Computed values

compound  symmetry  system  theory  remark  E_f [eV/atom]  measured
In3Ga5P8  Fmm2  -  r²SCAN+D4  doubtful: it includes the strain energy of another functional's geometry  -0.44  -
orthorhombic PtSi  Pnma  -  GAM  doubtful: it includes the strain energy of another functional's geometry  -0.62  formation enthalpy = -120 kJ/mol (298.15 K)
tetragonal AlPt₂Hf₂Sb  I4̄2d, tetragonal  -  r²SCAN  -  -1.14  -
tetragonal In₂Ag₂Ba  P4/nmm, tetragonal  -  r²SCAN+SOC  doubtful: it includes the strain energy of another functional's geometry  -0.36  -
triclinic ordered MgAs₀.₇₅P₁.₂₅  P1, triclinic  -  MACE-MPA-0 (machine-learned potential)  -  -0.31  -
ZrTi3Ni8  Immm  -  PET-OMat-S (machine-learned potential)  -  -0.39  -
rhombohedral BiZnK₂Cs₂Sb  R3m, rhombohedral  -  HSE06  -  -0.46  -
TiCo4Ge6  I-42m  -  r²SCAN  -  -0.13  -
orthorhombic Ga₄AuAgLa₂  Amm2, orthorhombic  -  PBEsol  -  -0.62  -
trigonal BiInAu  P3m1, trigonal  -  r²SCAN  -  -0.12  -
tetragonal Nb₃Se₂  I4/mmm, tetragonal  atomically thin sheet, 1L  rVV10  -  -0.49  -
monoclinic Al₂GaMg₂  P2/m, monoclinic  -  vdW-DF  doubtful: it includes the strain energy of another functional's geometry  -0.02  -
orthorhombic Al₂Ga₃AsNP₃  C222₁, orthorhombic  -  PET-OMAD-S (machine-learned potential)  -  -0.47  -
Sc3Pt2Sn3  P-62m  -  r²SCAN  -  -0.97  -
tetragonal PdIr₄Nb₅  P4/mmm, tetragonal  -  SOGGA  doubtful: it includes the strain energy of another functional's geometry  -0.49  -
monoclinic Mo₂ZrSe₄Te₂  Cm, monoclinic  -  rVV10  -  -0.58  -